Calculated properties

At the DFT (r2SCAN) level, rhombohedral BiCuTe$_2$ (space group R-3m) shows a DOS within ~0.2 eV of E$_F$ of 0.271 states/eV per atom and a mean carrier speed at the Fermi energy of 5.887 10⁵ m/s.
At the GFN1-xTB (tight binding) level, orthorhombic HfSi$_5$C$_4$Ge$_2$ (space group Pmm2) shows a V/N of 15 Å^3/atom.
At the DFT (r2SCAN) level, tetragonal GaBiO$_3$ (space group I4/mcm) (with the lattice vectors of BiAlO$_3$) (remark: doubtful) shows a hole eff. mass (directional harmonic avg.) of 1.585 m_e.
At the PBE+D3(BJ) level, tetragonal SnCdO$_2$ (space group P4mm) (4.5 GPa) shows a ρ of 7.176 g/cm³ and a dilatation ΔV/V of -10.90 %.
At the DFT (r2SCAN) level, tetragonal TiHfSrBaO$_6$ (space group P4/nmm) (biaxially strained by -2.25% in the (001) plane) (remark: doubtful) shows a hole eff. mass (directional harmonic avg.) of 1.409 m_e.
According to LDA (VWN), monoclinic Se$_2$S (space group C2) ((001) biaxial strain, ε$_∥$ = -3%, ε$_⊥$ = 0) has a calculated E$_{gap}$ of 0.7 eV.
According to vdW-DF, beta-Mn2V2O7 (space group C2/m) (-1.2% uniaxial strain along [010]) has a net magnetization of 0.9 μB per atom.
According to DFT (PBEsol), tetragonal ZrRuSr$_2$O$_6$ (space group I4/m) has an E$_f$ of -2.7 eV per atom.
According to DFT (r2SCAN), rhombohedral ordered CdS$_{0.5}$Te$_{0.5}$ (space group R3m) has an elastic stiffness coefficient c$_{33}$ of 80.28 GPa, an elastic stiffness coefficient c$_{44}$ of 12.64 GPa, a Poisson's ratio (Voigt–Reuss–Hill average) of 0.341, a longitudinal sound velocity v$_l$ (polycrystalline) of 3.463 km s⁻¹, a transverse elastic wave velocity in the polycrystal of 1.699 km s⁻¹ and a Debye temperature Θ$_D$ from the average sound velocity of 182.4 K.
According to rigid-ion Morse (force field), orthorhombic strontium titanate (space group Imma) (-1% strain applied along the [100] axis) (remark: doubtful) has a strain energy per atom of 0.989 meV atom⁻¹ and a σ$_{uniaxial}$ (tensile > 0) of -2.620 GPa.
According to vdW-DF-C09, tetragonal PdCo$_4$Fe$_5$ (space group P4/mmm) (biaxially strained by -1% in the (001) plane) has a largest atomic spin magnetic moment of 2.904 Bohr magnetons.
At the hybrid DFT (HSE06) level, monoclinic FeVP$_2$S$_6$ (space group C2) (biaxially strained by -1% in the (001) plane) (remark: doubtful: it includes the strain energy of another functional's geometry) shows a strain energy per atom of 2.059 meV atom⁻¹.
At the DFT (PBEsol) level, tetragonal Al$_9$Nb$_3$Ti$_4$ (space group P4/mmm) shows a DOS within ~0.4 eV of E$_F$ of 0.632 states/eV per atom.
At the DFT (PBE) level, orthorhombic Ga$_4$In$_4$Se$_6$TeS (space group Amm2) (+2% strain applied along the [010] axis) shows a maximum first-shell bond length around sulfur of 2.330 Å and a mean ε$_{trans}$ of -0.487 %.
According to revPBE, tetragonal ordered Fe$_2$Sb$_{0.5}$P$_{0.5}$ (space group P4mm) (with the lattice vectors of Fe$_4$AsP) has a DOS within ~0.4 eV of E$_F$ of 0.878 states/eV per atom and a largest atomic spin magnetic moment of 2.333 Bohr magnetons.
At the DFT (PBE) level, Fe4Co8Ga3Si (space group R-3m) shows an E$_f$ of -0.3 eV per atom.
At the DFT (PBE) level, LaAlGe (space group I41md) shows an E$_f$ of -0.7 eV per atom.
According to DFT (PBE), a sheet of ordered GeTe$_{0.5}$Se$_{0.5}$ has an ionization potential (IP) of 4.4 eV.
According to DFT (PBEsol), Ga6P5As (space group P3m1) (+4.5% shear strain between [0001] and [1-100]) (remark: doubtful) has an average high-frequency dielectric constant of 10.82 and an isotropically averaged refractive index n(λ → ∞) of 3.289.
At the DFT (PBE) level, V3Se4 (space group C2/m) (+2% biaxial strain in the (001) plane, other dimensions held) shows a net magnetization of 0.3 μB per atom.
According to DFT (PBEsol), orthorhombic TiCrCN (space group Pmmm) (sheared by +3% between the [010] and [001] axes) has a DOS within ~0.4 eV of E$_F$ of 0.245 states/eV per atom, a largest atomic spin magnetic moment of 2.048 Bohr magnetons, a strain energy per atom of 4.763 meV atom⁻¹ and a τ of 5.561 GPa.
At the DFT (PBEsol) level, orthorhombic ordered Ge$_{0.5}$Si$_{0.5}$O$_2$ (space group C222$_1$) (+2% strain applied along the [001] axis) shows a minimum optical phonon frequency ω$_{min}$ at the Γ point (imaginary modes negative) of 62.58 cm^-1, an average high-frequency dielectric constant of 2.554 and an isotropically averaged refractive index n(λ → ∞) of 1.598.
At the DFT (r2SCAN) level, TiPt2PdSi4 (space group Pm) (-4.5% biaxial strain in the (001) plane, other dimensions held) shows a mean nearest-neighbor separation of 2.409 Å, a min. Si–1NN distance of 2.382 Å and a maximum first-shell bond length around silicon of 2.587 Å.
According to rev-vdW-DF2, Au3In2Ag (space group C2/m) (at 2 GPa) has a DOS within ~0.2 eV of E$_F$ of 0.264 states/eV per atom.
At the DFT (PBEsol) level, rhombohedral ordered Mg$_{0.5}$Zn$_{0.5}$Se (space group R-3m) (-2% strain applied along the [0001] axis) shows a strain energy per atom of 3.301 meV atom⁻¹ and a σ$_{uniaxial}$ (tensile > 0) of -2.103 GPa.
At the DFT (PBE) level, cubic gallium (space group I-43d) (+1.5% strain applied along the [110] axis) shows a V/N of 19 Å^3/atom. Experimentally, unstrained Ga (Cmcm) has a volume of 18.63 Å³/atom (220 K, diffraction).
According to DFT (PBEsol), tetragonal AlRbH$_4$ (space group I-4m2) has a V/N of 16 Å^3/atom.
At the DFT (PBEsol) level, cubic Zr$_2$SrBaO$_6$ (space group Fm-3m) (remark: doubtful) shows a hole eff. mass (directional harmonic avg.) of 1.201 m_e.
At the PET-OMat-S (machine-learned potential) level, cubic AlNi$_2$Ge (space group Fm-3m) shows an E$_f$ of -0.4 eV per atom.
At the MACE-MPA-0 (machine-learned potential) level, trigonal Al$_3$Ag$_2$Co (space group P3m1) shows an E$_f$ of -0.1 eV per atom.
According to SevenNet-l3i5 (machine-learned potential), rhombohedral MnAs$_2$FeO$_6$ (space group R3m) (remark: without LO-TO splitting) has a highest Γ-point phonon frequency of 717 cm^-1.
According to DFT (PBE), orthorhombic Ni$_3$Pd$_5$ (space group Cmm2) has a ρ of 10.62 g/cm³, a mean nearest-neighbor separation of 2.618 Å, a length of lattice vector a of 5.430 Å, a lattice parameter b of 7.497 Å, a c-axis length of 5.443 Å and an avg. NN distance at the Pd site (12 neighbors) of 2.708 Å.